First-principles data

| Formula | Space group | Case | lab value | Functional | Volume [Å³/atom] |
|---|---|---|---|---|---|
| rutile zinc fluoride | - | at 12 GPa | ZnF2 (P42/mnm) at ambient pressure: volume 11.56 Å³/atom (293 K, diffraction) | PET-MAD-S 1.6 (machine-learned potential) | 10.6 |
| strontium zinc nitride (Sr2ZnN2) | #139 | - | volume 19.24 Å³/atom (diffraction) | PBEsol | 18.5 |
| B2 TiRu | #221 | +3% biaxial strain in the (110) plane | unstrained TiRu (Pm-3m): volume 14.47 Å³/atom (diffraction) | PET-OMat-S (machine-learned potential) | 15.1 |
| cesium hexafluoroantimonate | #148 | - | volume 18.62 Å³/atom (diffraction) | PW91 | 19.1 |
| SiSn | #186 | +2.25% biaxial strain in the (0001) plane | - | GFN1-xTB (tight binding) | 28.3 |
| Zr2CN | #123 | 1 + 1 superlattice | - | r²SCAN | 12.6 |
| α-hafnium | - | - | volume 22.35 Å³/atom (diffraction) | LDA | 20.6 |
| AuGa2 intermetallic | #225 | -2.4% uniaxial strain along [001] | unstrained AuGa2 (Fm-3m): volume 18.57 Å³/atom (diffraction) | r²SCAN | 18.9 |
| ZrSiC2 | #160 | - | - | rev-vdW-DF2 | 13.4 |
| β′-CuZn | - | +1% biaxial strain in the (111) plane | unstrained CuZn (Pm-3m): volume 12.77 Å³/atom (diffraction) | r²SCAN | 12.6 |
| boron nitride | #216 | +3% biaxial strain in the (110) plane | unstrained BN (F-43m): volume 5.91 Å³/atom (diffraction) | PET-OMat-S (machine-learned potential) | 6.3 |
| hexagonal close-packed zinc | - | - | volume 15.21 Å³/atom (diffraction) | PBE | 15.2 |